Al₂GaAs₃ in P3m1, same cell size and shape as GaAl₂P₃ / DFT (PBEsol) / elastic stiffness c33 187.9 GPa / elastic stiffness c44 34.65 GPa
chalcopyrite GaCuTe₂ / WC / elastic stiffness c33 78.70 GPa / elastic stiffness c44 35.14 GPa / ν_VRH 0.300 / isotropic aggregate V_P 3.917 km/s / S-wave velocity of the polycrystalline material 2.093 km/s / Debye temperature Θ_D from the average sound velocity 230.4 K [experiment: longitudinal speed of sound 3.817 km/s, transverse speed of sound 2.12 km/s (by ultrasonic pulses), Debye temperature 226.2 K (low-temperature limit, T to 0 K)]